First-principles data

Within GGA-PBEsol, a neutral Va_At center in TlAt (space group Fm-3m) (32-atom cell) (remark: doubtful) is found to have a calculated largest energy gap near the Fermi level of 0.956 eV.
HgCd2S2Se (space group Cmc21) was studied in TASK, where its calculated largest energy gap near the Fermi level equals 1.617 eV and its calculated occupied-unoccupied gap equals 1.617 eV.
Ge2As2Te5 (space group P-3m1) was studied in HSE, where its calculated largest energy gap near the Fermi level equals 0.495 eV and its calculated occupied-unoccupied gap equals 0.495 eV.
Within HSE, a neutral Zn-on-Hg antisite in Cd2HgZnS4 (space group P-4m2) (32-atom cell) is found to have a calculated largest energy gap near the Fermi level of 1.868 eV and a calculated occupied-unoccupied gap of 1.868 eV.
chalcopyrite MgSiAs2 (space group I-42d) was studied in DFT-LDA, where its calculated largest energy gap near the Fermi level equals 1.121 eV and its calculated occupied-unoccupied gap equals 1.121 eV. Experimentally, it has a band gap of 1.83 eV.
Within r²SCAN+rVV10, an As_S center (next to 1 Re and 2 W) in a sheet of ReWTaS6 (1 in 30) is found to have a calculated largest energy gap near the Fermi level of 1.281 eV and a calculated occupied-unoccupied gap of 0.000 eV.
Within PBEsol0, S substituting for Te (next to 3 Sb) in BiSb2Te3 (space group P-3m1) (1 in 24) (remark: doubtful) is found to have a calculated largest energy gap near the Fermi level of 0.489 eV and a calculated occupied-unoccupied gap of 0.489 eV.
ordered In0.875Ga0.125Se0.5S0.5 (space group P3m1) was studied in r²SCAN+D3(BJ), where its calculated largest energy gap near the Fermi level equals 0.982 eV and its calculated occupied-unoccupied gap equals 0.982 eV.
Within HSE, a P_N center in Ba4N2FBr (space group R-3m) (1 in 8) is found to have a calculated largest energy gap near the Fermi level of 1.847 eV and a calculated occupied-unoccupied gap of 1.847 eV.
Within HSE, a P_Te center in CdAg2SiS3Te (space group Cm) (1 in 4) is found to have a calculated largest energy gap near the Fermi level of 1.429 eV and a calculated occupied-unoccupied gap of 0.000 eV.
Within TASK, a Re_Si center in Ba3SiO5 (space group I4/mcm) (1 in 4) (remark: doubtful) is found to have a calculated largest energy gap near the Fermi level of 1.054 eV.
Within HSE, a neutral Ti vacancy in a sheet of TiGeTe4 (36-atom cell) (remark: doubtful: the run may have ended in a false, metastable or unconverged electronic or spin state) is found to have a calculated largest energy gap near the Fermi level of 0.387 eV and a calculated occupied-unoccupied gap of 0.000 eV.